Compound & Space group & Case & Method & Remark & Result & observed \\
\hline
Fe4Ni3 & Immm & (001) plane strained biaxially by -3.6% & DFT (PBEsol) & - & V/N 10.4 Å³ per atom & - \\
InTaC2 & P63mc & at the lattice parameters of InVC2 & DFT (PBEsol) & doubtful & low-frequency dielectric constant 18.4 & - \\
PbSiC2 & P-4m2 & at the lattice parameters of SnSiC2 & DFT (PBEsol) & - & theoretical minimum vertical band gap 1.304 eV & - \\
ordered Sn0.2Si0.8C & P3m1 & pressure: 1.5 GPa & DFT (PBEsol) & - & V/N 11.3 Å³ per atom & - \\
LiCdGa2 & P2/m & - & DFT (r2SCAN) & - & a-axis length 4.932 Å; b 5.851 Å; lattice parameter c 7.546 Å; crystal density 6.060 g/cc; average nearest-neighbor distance ⟨d_NN⟩ 2.753 Å; conventional unit cell angle β 102.3 degrees & - \\
TaPtAl2 & Pmc21 & uniaxial [001] strain of +2% & DFT (PBEsol) & - & electronic density of states near the Fermi level (within about 0.2 eV) 0.499 states/eV per atom; strain energy 2.534 meV per atom; axial stress under uniaxial loading (tensile positive) 2.619 GPa & - \\
BaAg2Pb & R-3m & - & PET-OMat-S (machine-learned potential) & - & V/N 30.7 Å³ per atom & - \\
mercuric fluoride & P42/mnm & - & DFT (PBEsol) & doubtful & V/N 17.1 Å³ per atom & HgF2 (Fm-3m): volume 14.17 Å³/atom (diffraction) \\
ordered Ga0.875Al0.125P0.375As0.625 & Cm & +3% [001] uniaxial strain, lateral dimensions fixed & DFT (PBE) & - & strain energy 7.757 meV per atom; axial stress under uniaxial loading (tensile positive) 3.702 GPa & - \\
ordered PdGe0.5Si0.5 & P21/m & (010) plane strained biaxially by +2.25% & DFT (PBEsol) & - & V/N 15.3 Å³ per atom & - \\
MgCoO2 & P3m1 & - & DFT (PBEsol) & not the ground state & lowest zone-center optical phonon frequency (negative if imaginary) 119.1 cm^-1 & - \\
L12 MnPt3 & - & - & AM05 & - & B_0 255 GPa & - \\
WTiO4 & Cmmm & uniaxial [001] strain of -1.2% & PET-OMat-S (machine-learned potential) & doubtful: it relaxed to a cell whose proportions differ from the given one's by over 8% & strain energy 0.887 meV per atom; axial stress under uniaxial loading (tensile positive) -2.192 GPa & - \\
Sb3B5N8 & P3m1 & - & vdW-DF & - & electronic density of states near the Fermi level (within about 0.4 eV) 0.108 states/eV per atom & - \\
Sr2PbSnO6 & Fm-3m & - & DFT-LDA & doubtful: it includes the strain energy of another functional's geometry & E_form -2.22 eV atom⁻¹ & - \\
Zr6Fe7Zn16 & Fm-3m & - & DFT (PBE) & - & E_form -0.10 eV atom⁻¹ & - \\
MgGeZnO3 & P3m1 & - & MACE-MPA-0 (machine-learned potential) & - & second-order elastic constant C11 84.01 GPa; second-order elastic constant C12 124.3 GPa; second-order elastic constant C13 38.14 GPa; second-order elastic constant C33 137.2 GPa; second-order elastic constant C44 -60.18 GPa & - \\
TaWC2 & R-3m & - & PET-MAD-S 1.6 (machine-learned potential) & - & V/N 10.7 Å³ per atom & - \\
FeCuO4 & Amm2 & - & DFT-LDA & - & theoretical band gap 0.00 eV & - \\
MgCl2 & P42/mnm & - & DFT (PBE) & - & theoretical minimum vertical band gap 4.512 eV & MgCl2 (R-3m): band gap 9.2 eV \\
strontium germanate & R32 & pressure: 10 GPa & DFT (PBE) & - & orientationally averaged effective hole mass (harmonic average) 2.204 mₑ & - \\
Ag2InSn & P4/mmm & (001) plane strained biaxially by +3% & DFT (PBEsol) & doubtful & ⟨v_F⟩ 10.55 10⁵ m/s; strain energy 8.520 meV per atom & - \\
VNbSe4 & Cmmm & +1% biaxial strain in the (001) plane & MS2 & - & magnetic moment 0.27 μ_B/atom & - \\
Ru3Ag & Cmmm & - & DFT (PBEsol) & - & V/N 14.0 Å³ per atom & - \\
ordered In0.625Al0.375N & P3m1 & - & HSE06@PBE & - & theoretical minimum vertical band gap 1.527 eV & - \\
TaIrCo2 & P4/mmm & - & PET-OMat-S (machine-learned potential) & without LO-TO splitting & maximum zone-center phonon frequency (no LO-TO splitting) 235 cm^-1 & - \\
ordered Zr0.5Ti0.5Si & Pmc21 & (001) plane strained biaxially by -2.4% & DFT (PBEsol) & - & a-axis length 3.612 Å; b 5.015 Å; lattice parameter c 6.890 Å; crystal density 5.196 g/cc; average nearest-neighbor distance ⟨d_NN⟩ 2.492 Å; shortest Si–neighbor distance in the first coordination shell 2.383 Å & - \\
Hf2Ti3NbN6 & C2/m & (001) plane strained biaxially by +2% & DFT (r2SCAN) & - & a-axis length 16.38 Å; b 3.162 Å; lattice parameter c 5.303 Å; crystal density 8.695 g/cc; average nearest-neighbor distance ⟨d_NN⟩ 2.157 Å; shortest Hf–neighbor distance in the first coordination shell 2.141 Å & - \\
beta-silicon nitride & - & (0001) plane strained biaxially by +1.5% & GFN1-xTB (tight binding) & - & V/N 11.6 Å³ per atom & unstrained Si3N4 (P63/m): volume 10.40 Å³/atom (295 K, diffraction) \\
Pb2HgS3 & P-3m1 & - & PET-MAD-S 1.6 (machine-learned potential) & - & E_form -0.49 eV atom⁻¹ & - \\
MgZnHfSnO6 & R3 & uniaxial [0001] strain of -1.2% & PET-MAD-S 1.6 (machine-learned potential) & - & strain energy 1.028 meV per atom; axial stress under uniaxial loading (tensile positive) -2.424 GPa & - \\
NiPt2 & Fm-3m & - & DFT (r2SCAN) & doubtful & V/N 15.6 Å³ per atom & - \\